{"formula": "YScAlN₃", "sg": "P3m1, trigonal", "case": "+1% uniaxial strain along [0001]", "xc": "HSE", "calculated smallest direct gap [eV]": 2.544}
{"formula": "MgAg₄Sn", "sg": "F-43m, cubic", "xc": "MACE-MPA-0 (machine-learned potential)", "formation energy [eV per atom]": -0.04}
{"formula": "WNb2Si2", "sg": "P4/mbm", "xc": "PET-MAD-S 1.6 (machine-learned potential)", "shear modulus (Hill average) [GPa]": 107.7, "Young's modulus (Hill average) [GPa]": 272.8, "elastic constant C11 [GPa]": 346.0, "elastic constant C12 [GPa]": 131.0, "elastic constant C13 [GPa]": 133.3, "elastic constant C33 [GPa]": 275.8}
{"formula": "InGa₂AlSb₄", "sg": "I-4, tetragonal", "case": "+3% uniaxial strain along [110]", "xc": "GGA-PBEsol", "volume [Å³ per atom]": 30.5}
{"formula": "Ag4Br3I", "sg": "Pm-3m", "xc": "PET-OMAD-S (machine-learned potential)", "formation energy [eV per atom]": -0.34}
{"formula": "RbNaZn₂Bi₂", "sg": "P-3m1, trigonal", "xc": "GGA-PBEsol", "remark": "without LO-TO splitting", "highest zone-center phonon frequency [cm⁻¹]": 182}
{"formula": "Hf₂GaB₆", "sg": "P6/mmm, hexagonal", "xc": "TM", "calculated band gap [eV]": 0.00}
{"formula": "CsMg₄Sb₃", "sg": "P4/mmm, tetragonal", "case": "at 2 GPa", "xc": "BLYP", "calculated smallest direct gap [eV]": 1.065}
{"formula": "LiVF6", "sg": "C2/m", "xc": "HSE", "calculated band gap [eV]": 4.95}
{"formula": "L12 ZrPt₃", "case": "-1.5% biaxial strain in the (001) plane", "xc": "DFT-LDA", "lowest optical phonon at the zone centre (negative if imaginary) [cm⁻¹]": 118.8}
{"formula": "TaTi₂W₃", "sg": "P4/mmm, tetragonal", "xc": "OFR2", "calculated band gap [eV]": 0.00}
{"formula": "CuNb₂Sb₃", "sg": "P-4m2, tetragonal", "case": "-0.75% uniaxial strain along [001]", "xc": "r²SCAN", "calculated band gap [eV]": 0.00}
{"formula": "RuSn", "sg": "Pm-3m", "xc": "rMS-RPBEl", "remark": "doubtful", "density of states within about 0.4 eV of the Fermi level [states/eV per atom]": 0.368}
{"formula": "Hf5Zn", "sg": "P4/mmm", "xc": "r²SCAN+SOC", "volume [Å³ per atom]": 20.9}
{"formula": "Sc₂ZnSnO₆", "sg": "R3, rhombohedral", "xc": "DD-r²SCANH", "calculated smallest direct gap [eV]": 5.863}
{"formula": "HfPdAgAl", "sg": "F-43m, cubic", "case": "on the lattice of HfPdAgIn", "xc": "HSE", "density of states within about 0.2 eV of the Fermi level [states/eV per atom]": 0.339, "mean Fermi velocity [10⁵ m/s]": 6.085}
{"formula": "rhombohedral perovskite potassium niobate", "xc": "RPA@r²SCAN", "formation energy [eV per atom]": -2.70, "observed": "KNbO3 (orthorhombic perovskite, Amm2): formation enthalpy = -1336 kJ/mol, or -2.769 eV/atom (powder, 298 K, oxide melt solution calorimetry with thermochemical cycle)"}
{"formula": "Cs₂NaLiSe₂", "sg": "P-4m2, tetragonal", "xc": "PET-MAD-S 1.6 (machine-learned potential)", "shear modulus (Hill average) [GPa]": 10.77, "Young's modulus (Hill average) [GPa]": 27.47, "elastic constant C11 [GPa]": 36.14, "elastic constant C12 [GPa]": 10.41, "elastic constant C13 [GPa]": 15.23, "elastic constant C33 [GPa]": 29.87}
{"formula": "C", "sg": "Fd-3m", "case": "+1.2% uniaxial strain along [111]", "xc": "HSE", "calculated band gap [eV]": 5.34, "observed": "unstrained C (diamond, Fd-3m): band gap = 5.48 eV (298 K)"}
{"formula": "ordered WS₀.₅Se₁.₅", "sg": "P-1, triclinic", "xc": "rVV10", "lowest optical phonon at the zone centre (negative if imaginary) [cm⁻¹]": 97.71}
{"formula": "Sr₂PdAl₃", "sg": "P-6m2, hexagonal", "xc": "GGA-PBEsol", "bulk modulus [GPa]": 46}
{"formula": "NaCl-type gallium telluride", "xc": "DFT-LDA", "density of states within about 0.2 eV of the Fermi level [states/eV per atom]": 0.373, "mean Fermi velocity [10⁵ m/s]": 12.11}
{"formula": "Li₂PbS₃", "sg": "Imm2, orthorhombic", "case": "on the lattice of Li2SnS3", "xc": "GGA-PBEsol", "calculated smallest direct gap [eV]": 1.052}
{"formula": "CuMg2As2O8", "sg": "P-1", "xc": "r²SCAN+rVV10", "net magnetic moment [μB per atom]": 0.08}
{"formula": "Cs₂O (cesium oxide)", "sg": "Fm-3m, cubic", "xc": "PBE0", "calculated band gap [eV]": 3.46, "observed": "Cs2O (R-3m): band gap = 2.0 eV (n-type)"}
{"formula": "ZrTiZn10", "sg": "C2/m", "xc": "GGA-PBEsol", "bulk modulus [GPa]": 105}
{"formula": "CsRbH4N2", "sg": "Pm", "case": "+3% biaxial strain in the (001) plane", "xc": "GGA-PBEsol", "lowest optical phonon at the zone centre (negative if imaginary) [cm⁻¹]": 38.86, "mean electronic relative permittivity": 2.885, "long-wavelength refractive index (mean over directions)": 1.698}
{"formula": "BSi₂P", "sg": "I-42d, tetragonal", "xc": "PET-OMAD-S (machine-learned potential)", "shear modulus (Hill average) [GPa]": 83.99, "Young's modulus (Hill average) [GPa]": 203.7, "elastic constant C11 [GPa]": 203.4, "elastic constant C12 [GPa]": 77.08, "elastic constant C13 [GPa]": 76.26, "elastic constant C33 [GPa]": 198.1}
{"formula": "MgRuPtAl", "sg": "F-43m, cubic", "xc": "PET-OMat-S (machine-learned potential)", "shear modulus (Hill average) [GPa]": 91.30, "Young's modulus (Hill average) [GPa]": 230.4, "elastic constant C11 [GPa]": 274.8, "elastic constant C12 [GPa]": 104.3, "elastic constant C44 [GPa]": 95.57, "Poisson's ratio (Hill average)": 0.262}
{"formula": "L12 Fe₃Pt", "sg": "Pm-3m, cubic", "xc": "HSE", "net magnetic moment [μB per atom]": 2.45, "observed": "saturation moment per atom = 2.24 μB (Cu3Au type, 0 K, ordered state)"}
{"formula": "CsCuS", "sg": "Cmcm, orthorhombic", "xc": "r²SCAN", "lattice constant a [Å]": 5.347, "lattice constant b [Å]": 14.92, "lattice constant c [Å]": 5.080, "density [g/cm³]": 3.744, "mean distance to the nearest neighbour [Å]": 2.607, "shortest distance from S to its first shell of neighbours [Å]": 2.145}
{"formula": "HgI₂ (mercuric iodide)", "sg": "Cmc2₁, orthorhombic", "case": "at 1 GPa", "xc": "MACE-MPA-0+D3(BJ) (machine-learned potential)", "remark": "without LO-TO splitting", "highest zone-center phonon frequency [cm⁻¹]": 171, "observed": "HgI2 (red, P42/nmc) at ambient pressure: highest zone-centre phonon = 144 cm⁻¹ (single crystal, B1g mode; some weaker modes not observed, Raman)"}